DFT results

- Pb₂ZrTiO₆ in #38: TPSS theoretical smallest direct gap 2.763 eV
- LiBiO₃ in #12: PBE0@PBE theoretical smallest direct gap 3.173 eV; vs experiment: LiBiO3 (Pccn): optical gap 1.8 eV (diffuse reflectance)
- rocksalt KF: GW (G₀W₀@PBEsol) theoretical smallest direct gap 9.879 eV; vs experiment: band gap 10.9 eV (rocksalt, 80 K, direct, Γ15(3/2)-Γ1 interband threshold, optical absorption)
- GeO₂ in #180, lattice parameters set to TiO₂ values: HSEsol theoretical smallest direct gap 3.299 eV; vs experiment: unstrained GeO2 (rutile, P42/mnm): band gap 4.68 eV
- SnC₃ in #115, uniaxially strained by +1.6% along [001], zero transverse strain: PBE0@PBE theoretical smallest direct gap 2.181 eV
- AuInS3 in C2/c: HSE06@PBE theoretical smallest direct gap 1.336 eV
- TiSnS₄ in #7, biaxially strained by +2.4% in the (001) plane: HSE06 (remark: doubtful: the k-points may have missed a band edge, or a crossing of bands) theoretical smallest direct gap 1.075 eV
- α-Bi₂Se₃, +1.6% (0001) biaxial strain, out-of-plane dimension fixed: HSE06@PBE theoretical smallest direct gap 0.542 eV; vs experiment: unstrained Bi2Se3 (R-3m): band gap 0.3 eV (298 K)
- WSSe in #164, uniaxially strained by +2.4% along [1-100], zero transverse strain: GFN1-xTB (tight binding) theoretical smallest direct gap 1.880 eV; vs experiment: WSSe (alloy, P63/mmc): optical gap 1.77 eV (1 layer, micro-photoluminescence peak)
- InGaAs₂ in #156, biaxially strained by -1% in the (0001) plane: r2SCANh theoretical smallest direct gap 0.322 eV; vs experiment: Ga0.5In0.5As (alloy, F-43m): band gap 0.72 eV (polycrystal, 300 K, direct, n = 5e16 to 2.5e18 cm-3, photoconductivity)
- Cs₂LiGaCl₆ in #166: HSE06 theoretical smallest direct gap 4.614 eV
- Al3BN4 in P-43m: PBEsol+D3 theoretical smallest direct gap 3.220 eV